First-principles data

## NbRuS4 (Pnma)
r2SCAN+rVV10 results
E_f: -0.79 eV atom⁻¹

## Zn3Sb2P4 (No. 14), spin-restricted
r2SCAN+rVV10 results
mean atomic volume: 22.9 Å³/atom

## La2SiN2S2 (P21)
r2SCAN+rVV10 results
mean atomic volume: 19.4 Å³/atom

## Mo3Cr3N5 (No. 8)
r²SCAN results
ferromagnetic stabilization energy relative to the lowest competing magnetic order: -187 meV per magnetic atom

## TcAs4 (No. 9)
r²SCAN results
theoretical min. direct gap: 0.77 eV
theoretical energy gap including spin-orbit interaction: 0.31 eV

## InSi3N5 (No. 4)
r²SCAN results
D_calc: 4.30 g/cc
decomposition energy (negative if stable): 149 meV/atom
E_coh per atom: 5.35 eV atom⁻¹

## NbO5P (No. 9)
r²SCAN results
mean atomic volume: 12.9 Å³/atom
experiment: NbO5P (P4/n): volume 11.97 Å³/atom (diffraction)

## Nb3Hf5 (No. 166)
r²SCAN results
magnetization M: 0.00 Bohr magnetons per atom